Within PBEsol, TlInP2Se6 (space group P-1) is found to have a theoretical least direct gap of 1.47 eV.

As measured, KYbSiS4 (P21) has a volume of 24.10 Å³/atom (298 K, diffraction). KYbSiS4 (space group P21) was studied in rVV10, where its volume equals 24.5 Å³/atom.

As measured, ScB2 (P6/mmm) has a volume of 10.08 Å³/atom (diffraction). AlB2-type ScB2 (space group P6/mmm) was studied in r2SCAN+D3, where its volume equals 9.9 Å³/atom.

In experiments on Cs2In2(Te4O10)(TeO3)2 (P-1), the volume is 17.95 Å³/atom (298 K, diffraction). Within revPBE, Cs2In2(Te4O10)(TeO3)2 (space group P-1) is found to have a volume of 20.8 Å³/atom.